Simulation summary

When the (001) monoclinic PdAu₃In₂ surface (#12) (8.9 Å film) is calculated with DFT (r2SCAN), the electron work function is 4.33 eV.
We ran hybrid DFT (HSE06) on tetragonal Y₂Ni₄Ga₃Si (#115) and found that its density of states N(E) averaged over approximately EF ± 0.4 eV is 0.459 states/eV per atom.
We ran SevenNet-l3i5 (machine-learned potential) on rhombohedral Rh₃Sn₄ (#166) and found that its Hill-averaged shear modulus GH is 21.76 GPa, its isotropic Young's modulus in the Voigt–Reuss–Hill (VRH) scheme is 61.31 GPa, its elastic stiffness constant C11 is 129.0 GPa, its elastic stiffness constant C12 is 106.6 GPa, its elastic stiffness constant C13 is 97.35 GPa and its elastic stiffness constant C33 is 149.4 GPa.
We ran r2SCAN+D3(BJ) on triclinic AgZn₃GaS₅ (#1) and found that its theoretical largest spacing between adjacent energy levels near the Fermi level is 2.173 eV and its theoretical HOMO-LUMO gap is 2.173 eV.
When MgCN2 (P63/mmc) is calculated with hybrid DFT (HSE06), the lattice parameter along the a axis is 3.274 angstrom, the lattice parameter c is 9.399 angstrom, the calculated density is 2.449 g cm⁻³, the avg. NN distance rNN is 1.465 angstrom and the smallest interatomic separation is 1.219 angstrom.
We ran hybrid DFT (HSE06) on monoclinic Sc₂AsTe (#12) and found that its atomic volume is 22.7 A^3/atom.
We ran DFT (r2SCAN) on the (001) monoclinic Sr₄IrPd surface (#15) (9.6 Å film) and found that its density of states N(E) averaged over approximately EF ± 0.2 eV is 0.678 states/eV per atom.
When monoclinic V₂O₅ (#12) is calculated with DFT (LDA), the theoretical largest spacing between adjacent energy levels near the Fermi level is 1.576 eV and the theoretical HOMO-LUMO gap is 1.576 eV. Measurements on V2O5 (Pmmn) find a band gap of 2.17 eV.
We ran DFT (r2SCAN) on the Cd_Na defect (site 1 of 2) in monoclinic Na₂ZnO₂ (#14) (1 in 16) and found that its lattice parameter along the a axis is 7.729 angstrom, its lattice parameter b is 5.969 angstrom, its lattice parameter c is 5.704 angstrom, its average nearest-neighbor distance at the 4-coordinate dopant site is 2.329 angstrom and its volumetric strain based on volume per atom is 1.252 %.
When the (100) monoclinic Ba₈Au₂P surface (#12) (13.2 Å film) is calculated with MACE-MPA-0 (machine-learned potential) (remark: doubtful: the cells may differ in a second way, such as a distortion that only some of them made, so their differences needn't come from the stated change), the surface energy σ is 0.19 J/m^2.
We ran PBE0-1/3 on the C_S defect in tungstenite (WS₂) (#194) (1 in 16) (remark: doubtful) and found that its theoretical largest spacing between adjacent energy levels near the Fermi level is 1.634 eV and its theoretical HOMO-LUMO gap is 1.634 eV. In the lab, undoped WS2 (2H, P63/mmc) shows a band gap of 1.35 eV.
We ran PET-MAD-S 1.6 (machine-learned potential) on the Pd_Ta (q = 0) defect in tetragonal TaNb₆Pd (#139) (32-atom cell, from the pure elements) and found that its E_f is -0.97 eV.
We ran MS-PBEl on the As_Ge defect in monoclinic Mg₂Co₂Ge (#12) (1 in 6) (remark: doubtful) and found that its net spin magnetization integrated over the cell is 5.616 μ_B and its max. atomic spin moment ms is 0.596 μ_B.
We ran hybrid DFT (HSE06) on the (001) orthorhombic Ti₃ZnAl surface (#63) (7.8 Å film) (remark: doubtful: it includes the strain energy of another functional's geometry) and found that its surface energy σ is 1.94 J/m^2.
When CsAgCl2 (P4/nmm) is calculated with DFT-PBEsol, the theoretical lowest direct bandgap is 2.497 eV.
We ran DFT (r2SCAN) on Pt substituting for Au (next to 3 Mg and 6 Sc) in MgScAu (P-62m) (1 in 9) and found that its density of states N(E) averaged over approximately EF ± 0.4 eV is 0.769 states/eV per atom.
We ran HISS+SOC on the (100) tetragonal ordered Ba₀.₅Sr₀.₅WO₄ surface (#119) (7.8 Å film) and found that its E_vac − E_CBM is 1.96 eV.
When the N_C defect in tetragonal Al₂CO (#115) (1 in 8) is calculated with hybrid DFT (HSE06) (remark: doubtful), the net spin magnetization integrated over the cell is 0.500 μ_B and the max. atomic spin moment ms is 0.008 μ_B.
We ran HISS on the (101) tetragonal ScCuOS surface (#129) (9.9 Å film) (remark: doubtful: it includes the strain energy of another functional's geometry) and found that its surface energy σ is 0.30 J/m^2.
We ran DFT-PBEsol on the (100) tetragonal BaMnRhP₂ surface (#119) (3.9 Å film) and found that its surface energy σ is 1.35 J/m^2.
We ran SevenNet-l3i5 (machine-learned potential) on the (110) tetragonal NbPd₂ surface (#139) (4.7 Å film) and found that its surface energy σ is 1.17 J/m^2.
When the (10-10) hexagonal TiCu₂ surface (#194) (8.3 Å film) is calculated with hybrid DFT (HSE06) (remark: doubtful: it includes the strain energy of another functional's geometry), the surface energy σ is 1.67 J/m^2.
When the (001) surface of PtCu2 (I41/amd) (22.3 Å film) is calculated with DFT (r2SCAN), the density of states N(E) averaged over approximately EF ± 0.2 eV is 0.458 states/eV per atom.
We ran DFT (LDA) on the (010) orthorhombic CdHg₂STe₂ surface (#36) (7.7 Å film) and found that its valence band maximum below the vacuum level is 5.41 eV.
When the Zr_Mg (q = 0) defect (site 1 of 5) in tetragonal CaMg₁₄Zr (#123) (32-atom cell, from the pure elements) is calculated with hybrid DFT (HSE06) (remark: doubtful: it includes the strain energy of another functional's geometry), the E_f is 0.04 eV.
When the Ga_Nb defect in cubic Li₃NbO₄ (#217) (1 in 4) is calculated with WC, the net spin magnetization integrated over the cell is 2 μ_B and the max. atomic spin moment ms is 0.344 μ_B.
We ran r2SCAN-L on B substituting for C (next to 3 Nb and 1 Si) in TaNb2SiC4 (P3m1) (1 in 16) and found that its energy of substitution is 0.65 eV.
When the (110) B2 VRu surface (16.8 Å film) is calculated with BLYP (remark: doubtful: it includes the strain energy of another functional's geometry), the surface energy σ is 1.53 J/m^2.
When the V_Ni (q = 0) defect in cubic YbNi₄Au (#216) (24-atom cell) is calculated with DFT-PBEsol (remark: doubtful), the density of states N(E) averaged over approximately EF ± 0.4 eV is 2.997 states/eV per atom, the electron spin polarization in an energy window around EF is -36.01 % and the net spin magnetization integrated over the cell is 6.275 μ_B.
We ran vdW-DF-cx on the Al_Pt defect (site 2 of 2) in monoclinic HfPt₃S₈ (#12) (1 in 9) (remark: doubtful) and found that its net spin magnetization integrated over the cell is 0.005 μ_B and its max. atomic spin moment ms is 0.001 μ_B.
When the Ir_Ta defect in rock salt TaC (#225) (1 in 16) is calculated with vdW-DF3-opt1, the energy of substitution is 4.49 eV.
We ran hybrid DFT (HSE06) on the (100) tetragonal AcOBr surface (#129) (10.7 Å film) and found that its theoretical lowest direct bandgap is 4.750 eV.